Computed values

- As₄Cs₃O₈Rb (space group #6): r²SCAN mean atomic volume 22.0 Å^3/atom
- Ge₂NiPd (space group #31), (100)-oriented surface, thickness t = 5.3 Å: r²SCAN E_surf 1.27 J m-2
- CdZn2S2Se (space group P3m1): PBE+D3(BJ) (remark: doubtful: it includes the strain energy of another functional's geometry) formation enthalpy -0.71 eV/atom
- BiSbSeTe₂ (space group #12): PET-OMAD-S+D3(BJ) (machine-learned potential) Voigt–Reuss–Hill shear modulus 22.57 GPa, modulus of elasticity (Hill average) 58.06 GPa
- AlAsInSb (space group #6), Pb-on-Al substitution (Pb_Al) (next to 3 As and 1 Sb), site fraction 1/8: r²SCAN a-axis lattice constant 7.591 Å, lattice constant b 4.377 Å, unit-cell edge length c 7.544 Å, mean distance between the dopant and its 4 nearest neighbours 2.878 Å, relative change in volume per atom 2.633 %
- stishovite (O₂Si) (space group #136), (001)-oriented surface, thickness t = 12.1 Å: HSE06 ionisation energy 7.79 eV [experiment: O2Si (amorphous): ionisation energy 9.4 eV]
- Ta (space group #229), neutral vacancy (V_Ta), 32-atom cell, μ_i = μ_i(pure element): r²SCAN formation enthalpy 3.03 eV [experiment: Ta (Im-3m): vacancy formation energy 2.8 eV (monovacancy formation enthalpy, positron annihilation)]
- Bi₂MnSe₂Te₂ (space group #166), freestanding sheet, thickness of 2 layers: HSE06 theoretical electronic band gap 1.41 eV
- CCaN₂ (space group #166), neutral Cu interstitial (Cuᵢ), 52-atom cell, μ_i = μ_i(pure element): r²SCAN formation enthalpy 3.89 eV
- akimotoite (MgO₃Si), (10-11)-oriented surface, thickness t = 11.7 Å: PBE+D3(BJ) ionisation energy 5.50 eV
- As₂CrV (space group #26), (010)-oriented surface, thickness t = 18.5 Å: PBEsol electron work function 3.44 eV
- Se (space group #221): LAK mean atomic volume 23.2 Å^3/atom [experiment: Se (P21/c): volume 28.47 Å³/atom (173 K, diffraction)]